First-principles data

Mn₄Pd₄Ge (I4/mmm, tetragonal) (on the lattice of Ag4Pd4Ge) was studied in PBEsol, where its magnetic moment equals 1.8 Bohr magnetons per atom.
BeCdSe₂ (Pmn2₁, orthorhombic) was studied in HSE06, where its E_f equals -0.8 eV/atom.
Within PBEsol, t-zirconium dioxide is found to have a cell volume per atom of 11 A^3/atom. Experiment gives it a volume of 11.13 Å³/atom (diffraction).
Within OFR2, ordered W₀.₅Mo₀.₅SiC₂ (P3m1, trigonal) (-1% uniaxial strain along [0001]) is found to have a calculated bandgap of 0.0 eV.
manganese diantimonide (I4/mcm, tetragonal) was studied in PBEsol, where its cell volume per atom equals 20 A^3/atom.
Al₂ScSn (P4/mmm, tetragonal) (on the lattice of Mg2ScSn) was studied in r2SCAN, where its ρ0λ along c equals 9.115 10⁻¹⁶ Ω m².
Within PET-MAD-S 1.6+D3(BJ) (machine-learned potential), tricalcium tungstate (C2/m, monoclinic) (+1.5% uniaxial strain along [100]) is found to have a strain energy per atom of 1.782 meV per atom and an axial stress under uniaxial loading (tensile positive) of 2.939 GPa.
WV₂C₃ (Amm2, orthorhombic) was studied in PBEsol, where its magnetic moment equals 0.1 Bohr magnetons per atom.
Within HISS, NiSn₂ (Fm-3m, cubic) is found to have a polycrystalline P-wave velocity of 4.297 km/s, a polycrystalline transverse sound velocity of 2.189 km/s and a Debye temperature derived from elastic moduli of 271.1 K.
Within WC, MAX-phase Ta₂GaC is found to have a density of states within about 0.2 eV of the Fermi energy of 0.385 states/eV per atom.
Within r2SCAN+D3(BJ), ferroelectric lithium tantalate (-0.8% biaxial strain in the (10-10) plane) is found to have an average high-frequency dielectric constant of 4.646 and a n_avg (long-wavelength limit, mean over directions) of 2.155. In the lab, unstrained LiTaO3 (R3c) shows an electronic permittivity of 4.527 (single crystal, along c, 300 K, polarized infrared reflectivity) and a refractive index of 2.18 (single crystal, at 633 nm, listed as n0).
SrMgAsO₄F (C2/c, monoclinic) was studied in PBEsol (remark: doubtful), where its hole effective mass (harmonic mean over directions) equals 4.144 m0.